Computed values

Within SevenNet-l3i5 (machine-learned potential), rhombohedral ordered InP0.5Sb0.5 (space group R3m, rhombohedral) is found to have a lowest optical phonon at the zone centre (negative if imaginary) of 45.45 cm⁻¹. monoclinic SnHfS4 (space group Pc, monoclinic) was studied in PW91, where its mean electron effective mass equals 0.53 m_e. rhombohedral Ta4HfC2N3 (space group R3m, rhombohedral) (pressurized to 8 GPa) was studied in DFT-PBEsol, where its lattice constant a equals 3.106 Å, its density equals 15.10 g/cm³, its mean distance to the nearest neighbour equals 2.180 Å and its mean distance from the Ta site to its 6 nearest neighbours equals 2.192 Å. Within DFT-PBE, wurtzite GaSb (remark: without LO-TO splitting) is found to have a highest zone-center phonon frequency of 213 cm-1. In experiments on GaSb (zinc blende, F-43m), the highest zone-centre phonon is 225.6 cm⁻¹ (Raman scattering).